Computed values

ferroelectric lithium niobate (R3c, No. 161) by DFT (PBE) -> volume 11 Å³/atom; vs measured: volume = 10.62 Å³/atom (300 K, diffraction)
beryllium diphosphide (I41/amd, No. 141) by DFT (PBE) -> net magnetic moment 0.0 μB/atom
Sr3Ga4O9 (P-1, No. 2) by r2SCAN meta-GGA -> theoretical least direct gap 3.61 eV
NaSnN (P63mc, No. 186) by HSEsol -> theoretical least direct gap 2.31 eV, density 5.08 g/cm³, energy above competing phases 34 meV/atom
PrIr2B2 (Fddd, No. 70), nonmagnetic calculation by DFT (PBE) -> density 11.87 g/cm³, states at Fermi level 0.44 per eV per atom
hexagonal perovskite rubidium magnesium hydride by a fit to the RPA's screening (on r2SCAN's bands) -> inverse range of the screening 1.20 Å⁻¹
lanthanum beryllate (C2/c, No. 15) by DFT (PBE) -> volume 15 Å³/atom
LiMn2AsO6 (R3, No. 146) by r2SCAN+U -> net magnetic moment 0.2 μB/atom
RuPI (P213, No. 198) by r2SCAN meta-GGA -> volume 19 Å³/atom
CuCrF8 (P-1, No. 2) by r2SCAN+U (remark: the magnetic order is undecided) -> largest atomic moment 1.15 μB, magnetisation 0.00 T, lead of parallel spins over the best other order -66 meV per magnetic atom
Cs3Ti4O2Te4 (I4/mmm, No. 139) by a learned potential, which relaxed it where DFT didn't -> volume, as a learned potential alone relaxes it 28.54 Å³ per atom, formation energy, as a learned potential alone relaxes it -1.516 eV per atom, energy above rivals, as a learned potential alone relaxes it 72 meV per atom
Na3TlBr4 (Pmmm, No. 47) by r2SCAN+rVV10 -> formation energy -1.5 eV/atom